Crystal  Space group  System  Functional  Remark  Cell volume per atom [A^3/atom]  measured
BaAgSeF  P4/nmm  +3% uniaxial strain along [100]  LDA  -  20.8  -
vanadium thallium fluoride VTl2F4  I4/mmm  -  PBEsol  -  16.7  -
niobium aluminum carbide Nb2AlC  R3m  -  PET-OMat-S (machine-learned potential)  -  14.8  -
Ag-Ir-Sn compound AgIr2Sn2  P-3m1  -  r²SCAN  -  19.0  -
LaAu2ZnGa2  P-3m1  -  OFR2  -  19.5  -
ScAu2AgGa2  P-3m1  -  r²SCAN+D3(BJ)+SOC  -  17.2  -
Ta2RuN  P-6m2  -  LDA  -  13.1  -
lithium perrhenate  I-4  -  mBEEF  doubtful  24.5  LiReO4 (P-1): volume = 14.47 Å³/atom (diffraction)
vanadium palladium nitride V2PdN  R-3m  -  r²SCAN+rVV10  -  11.6  -
Rb4AuI2Cl  P2/m  -  PBEsol+D3  -  42.4  -
Pt2CuAl  P4/mmm  -  optPBE-vdW  -  14.3  -
Li2TeIBr5  Cm  -  HSE06+D3  -  29.9  -
lead platinum oxide PbPtO4  Cmmm  -  r²SCAN  -  12.6  -
rock-salt strontium oxide  -  -2.4% uniaxial strain parallel to [111]  PBEsol  -  16.7  unstrained SrO (Fm-3m): volume = 17.19 Å³/atom (298 K, diffraction)
Ag-Hg compound Ag4Hg  Immm  -  LDA  -  16.9  -
Rh4Ba2Ge2AsP  Amm2  -  HSE06  -  21.0  -